Simulation summary

[r2SCAN+rVV10] (0001) layered LiRhO2 surface (R-3m), another cut of the same face (remark: may be polar): surface energy = 2.16 J/m2
[golden rule with model ε(q) on k·p from HSE with spin-orbit coupling, exact exchange interpolated by composition] Ga2In2As3P (ε = +0.1%): log10 of the direct electron Auger coefficient Cn = -29.40 cm⁶/s
[r2SCANh] Sr2Mn2O5 (Pbam): energy of formation = -2.63 eV/atom
[r2SCAN+rVV10] LiAlTiO4 (P4122): energy of formation = -3.14 eV/atom
[HSE06 defect energies in mass action] 4H-SiC, doped with 10^18 cm⁻³ Be, grown at 1925 °C with anion share 1: log10 of the solubility per cm³ = 18.06, supersaturation = -0.0155 eV
[B3LYP-D3(BJ) saddle energies with OrbMol vibrations in transition-state theory and a hole-coating simulation] BEtCl2, 150 °C: log10 of the exposure that coats the hole, in Pa·s = 1.47, log10 of the slower surface's coated share = -3.45
[DFT (r2SCAN)] Ca2GdNbO6 (P21): largest atomic moment = 6.86 μB, magnetisation = 0.00 T, lead of parallel spins over the best other order = -1 meV per magnetic atom
[DFT-PBE] YNi (Pm-3m): volume = 19.4 Å³/atom; vs lab value: YNi (Pnma): volume = 20.34 Å³/atom (diffraction)
[DFT (r2SCAN)] La2Ni2In (Cmmm): density = 7.33 g/cm³, energy above competing phases = -12 meV/atom, cohesive energy = 4.37 eV/atom, states at Fermi level = 0.65 per eV per atom
[DFT (r2SCAN)] AlB (R-3m): energy of formation = -0.01 eV/atom
[r2SCAN+rVV10] SbOCl (P4/nmm): energy of formation = -1.31 eV/atom; vs lab value: SbOCl (P21/c): formation enthalpy = -379.9 kJ/mol, or -1.312 eV/atom (298 K)
[PBEsol] GaN: GaN with 2 C added and 1 N removed, structure 2b6ed6: energy from the start = -0.49 eV
[r2SCAN+rVV10] UO2Br2 (R-3m), (0001) surface: ionization energy = 8.06 eV
[RPBE] PtPb2 (I4/mcm), (100) surface: adsorption energy of H by RPBE = 0.09 eV, adsorption energy of CO by RPBE = -0.32 eV, adsorption energy of H less that of CO by RPBE = 0.41 eV
[DFT (r2SCAN)] (102) chalcopyrite CuBS2 surface: surface energy = 0.46 J/m2
[r2SCAN+rVV10] (110) Tl3AlF6 surface (C2/m): surface energy = 0.37 J/m2
[r2SCAN] AlSb, doped with 10^17.55 cm⁻³ Zn, grown at 400 °C with anion share 0.3 (remark: an upper limit): log10 of the compensating charge per cm³ = 12
[DFT (r2SCAN)] CaDy2ThS6 (P2_1/m): shear modulus = 41 GPa, Young's modulus = 105 GPa
[r2SCAN+rVV10] BaSrScAlPo5 (Cmc2_1): volume = 35.5 Å³/atom
[DFT-PBEsol] ScRhIrSi2 (P4/nmm), interstitial H: binding energy of one added H atom = -0.36 eV, volume that one added H atom takes up = 1.6 Å³, change of the cell's net moment with one H atom added = 0.00 μB
[DFT-PBE] (001) CaLa2Ir3Sn3 surface (Amm2): surface energy = 1.04 J/m2
[PET-MAD] LaIrSi (I41md), (112) surface: transition-state energy for splitting N2 by a learned potential, which relaxed the structures = 0.31 eV, adsorption energy of whole N2 by a learned potential, which relaxed the structures = -0.79 eV, energy of N2's fragments side by side by a learned potential, which relaxed the structures = -0.57 eV
[DFT-PBE] Sr2PdPt (Fm-3m): density = 7.78 g/cm³, cohesive energy = 3.76 eV/atom, states at Fermi level = 0.15 per eV per atom
[DFT (r2SCAN)] C solute in (001)-oriented Si in contact with Bi at Δμ = −0.2 eV: surface energy = 0.704 J/m², clearing potential = -0.985 eV, distance to a phase boundary = 0.59 eV, segregation energy = 0.0123 eV
[DFT (r2SCAN)] La2YNi2 (R-3), treated as non-magnetic: energy of formation = -0.24 eV/atom
[hybrid DFT (HSE06)] ordered ReTe0.5Se1.5 (P-1): theoretical band gap = 1.38 eV
[DFT (r2SCAN)] LaPdP (P63/mmc): volume = 21.1 Å³/atom
[r2SCAN+rVV10] Ti2Ni2SnSb (R3m), (0001) surface, no spin: surface energy = 1.66 J/m2
[DFT (r2SCAN)] Ta2Pt (P4/nmm): net moment = 0.00 μB/atom
[the Hubbard-I limit (on PBEsol, with multiplets scaled to measurement)] Na3SmBr6 (R-3): f ion's valence in the Hubbard-I limit = 3, energy to bring an electron from the filled bands into the f shell, in the Hubbard-I limit = 2.7 eV
[DFT (r2SCAN)] Lu5Pd2Bi (I4/mcm): volume = 24.3 Å³/atom
[PBEsol rigid separation] TiN/HfO2 (2.75 nm)/SiO2 (0.4 nm) gate stack with 2 Sc in the cap plane, 3 vacancies in the oxygen plane, 4 vacancies in the contact plane and 1 O in the second plane: work of separation = 7.75 J/m²